First-principles data

compound  space group  system  functional  remark  calculated E_g [eV]  experiment
L21 InNi2Ti  -  (001)-plane biaxial strain: +1.5%  LDA  -  0.00  -
Hf2N4NbZr  Cmmm  -1.2% [010] uniaxial strain  GGA-PBE  -  0.00  -
Br4CaCd  C2/m  at the lattice parameters of CaCdCl4  HSEsol  -  4.14  -
NbO6Rb2V  Fm-3m  at the lattice parameters of Rb2TaNbO6  GW (G0W0@PBE)  -  0.96  -
B2NP  R3m  -  optB88-vdW  -  0.72  -
BiSb3Se3Te3  -  ultrathin sheet, uniaxial ΔL/L_0 = +3% along the in-plane direction orthogonal to a shortest lattice vector  PBE+D3(BJ)  -  0.70  -
Ba3Co4O12Sr  Pm  NM calculation  AM05+U  -  0.00  -
3R-CuInO2  -  -  LDA  -  0.25  -
HfGe2SiO8  P3  +2.4% biaxial strain in the (0001) plane, other dimensions held  HSE06@PBE  -  5.20  -
Ag2Ge2O3  R-3m  at 4.5 GPa  GGA-PBEsol  doubtful  0.66  -
Cu2HgSiTe4  Fmm2  -  LDA  doubtful: the gap is so narrow that the bands may be crossed or inverted  0.14  -
SbScSe2Te  -  ultrathin sheet, biaxial in-plane strain ε = +0.5%  HSEsol  -  1.52  -
SnGeSiO6  P2  -  PBE0@PBE  -  5.32  -
Si4GeSn3  Cm  -3% biaxial strain in the (001) plane  LDA  -  0.00  -
AsCo2Cu2Sb  P4mm  +0.75% [110] uniaxial strain  GGA-PBEsol  -  0.00  -
NaLiAs2Se4  Cm  +2% uniaxial strain along [010], other dimensions held  HSE  -  0.87  -
BiI3  -  ultrathin sheet  HSE06@PBE  -  3.30  -
ordered Zr0.5Ti0.5Si2  Pmmn  (010)-plane biaxial strain: +2%  r²SCAN  -  0.00  -
LuO7ScSi2  C2/c  -  mBJ  -  5.46  -
BaO6PbZr2  I-42m  -  HSE06@PBE  -  4.61  -
In2PAs  P3m1  -  B3LYP  -  0.76  -
HfO2  P42/mnm  at the lattice parameters of TiO2  GGA-PBEsol  -  4.06  unstrained HfO2 (amorphous): band gap 5.7 eV (electron energy loss spectroscopy)
ordered Sn0.5Si0.5C  P-4m2  -  HSE  -  1.90  -
diamond-cubic Ge  Fd-3m  -  HSEsol  -  0.26  -
Nb3S4Se4Ta  P3m1  (0001)-plane biaxial strain: +3.6%  GFN1-xTB (tight binding)  -  0.00  -
Al4GaInN6  P3m1  (10-10)-plane biaxial strain: +3%  LDA  -  1.14  -
Ge3O12Pb3W  R3  -  PBE0@PBE  -  5.63  -
alpha-Al2O3  R-3c  -3.6% biaxial strain in the (0001) plane  GW (G0W0@PBE)  -  9.27  unstrained Al2O3 (R-3c): band gap 8.8 eV
Al4CoIr  Cmmm  -1.5% [100] uniaxial strain  GGA-PBEsol  -  0.00  -
O8SnTi3  C2/m  (001)-plane biaxial strain: +2.4%  HSEsol  -  3.18  -
AlInMgO4  R3m  +2% [1-100] uniaxial strain, lateral dimensions fixed  HSE  -  4.15  -
K2NO6P  Pm  -  HSE06@PBE  -  5.10  -